Simulation summary

magnesium silicide in Fm-3m; GW (G₀W₀@PBE); computed energy band gap: 0.57 eV [expt.: band gap 0.77 eV (antifluorite, 0 K, indirect)]
Ag$_2$PdP$_2$O$_7$ in C2/c, +2% biaxial strain parallel to (010); HSE06@PBE; computed energy band gap: 3.02 eV
YScAl$_2$N$_4$ in Cm; r2SCAN; computed energy band gap: 1.46 eV
ordered In$_{0.625}$Ga$_{0.375}$S in C2; PBE; computed energy band gap: 0.38 eV
ordered Ga$_{0.2}$Al$_{0.8}$P in Cm, +2% biaxial strain parallel to (001); PBE0@PBE; computed energy band gap: 2.68 eV
W4Se3Te5 in Pm; r²SCAN+D3(BJ); computed energy band gap: 0.00 eV
ordered Ga$_{0.75}$Al$_{0.25}$P in Amm2; PBE; computed energy band gap: 1.57 eV
Sc2GaAlO6 in P-6m2, -3.6% biaxial strain in the (0001) plane, other dimensions held; HSE06; computed energy band gap: 5.55 eV
CaGaGeH in P3m1; GW (G₀W₀@PBE); computed energy band gap: 0.84 eV
Ti$_2$InC MAX phase, under 12 GPa; LDA; computed energy band gap: 0.00 eV [expt.: Ti2InC (P63/mmc) at ambient pressure: band gap 0 eV (a metal, no gap)]
γ-indium monoselenide in R3m, uniaxial ε_[11-20] = +1.6%, ε$_⊥$ = 0; LDA (remark: doubtful: the gap is so narrow that the bands may be crossed or inverted); computed energy band gap: 0.07 eV [expt.: unstrained InSe (γ, R3m): band gap 1.25 eV (single crystal, 298 K, PL peak energy, exfoliated multilayer flake about 20 nm thick, photoluminescence)]
InGa2AlSe6 in R3; PW91; computed energy band gap: 0.00 eV
cubic strontium titanate, -1% biaxial strain parallel to (111); r2SCAN; computed energy band gap: 2.41 eV [expt.: unstrained SrTiO3 (cubic perovskite, Pm-3m): band gap 3.2 eV]
Ruddlesden-Popper strontium orthotitanate in I4/mmm, under 15 GPa; HSE06; computed energy band gap: 3.62 eV [expt.: Sr2TiO4 (Ruddlesden-Popper n=1 layered perovskite, tetragonal, I4/mmm) at ambient pressure: band gap 3.33 eV (powder, UV-Vis diffuse reflectance)]
ordered Mg$_{0.5}$Cd$_{0.5}$Ge$_{0.5}$Si$_{0.5}$O$_3$ in R3; PBEsol+D3; computed energy band gap: 3.10 eV
CdPSe$_3$ in R-3; HSE06@PBE; computed energy band gap: 2.05 eV [expt.: band gap 2.29 eV]
HfZrC2 in R-3m, -3.6% biaxial strain in the (0001) plane; PBE; computed energy band gap: 0.00 eV
Hf$_2$Zr$_2$CN$_3$ in R3m, +1% uniaxial deformation along [0001]; PBEsol; computed energy band gap: 0.00 eV
HfGeSi$_2$O$_8$ in I-4m2; PBEsol; computed energy band gap: 1.59 eV
TaWRe in Amm2; LDA; computed energy band gap: 0.00 eV
rhombohedral BaTiO3 in R3m, +3% biaxial strain in the (0001) plane, other dimensions held; GW (G₀W₀@LDA); computed energy band gap: 4.59 eV [expt.: unstrained BaTiO3 (tetragonal, P4mm): band gap 3.2 eV]
Pd2GeSi in P21/m, -1.2% biaxial strain in the (001) plane; PBEsol; computed energy band gap: 0.00 eV
ordered Cd$_3$P$_{0.5}$As$_{1.5}$ in R-3m; LDA; computed energy band gap: 0.00 eV
ordered In$_{0.5}$Al$_{0.5}$P$_{0.5}$As$_{0.5}$ in R3m; PBEsol; computed energy band gap: 0.56 eV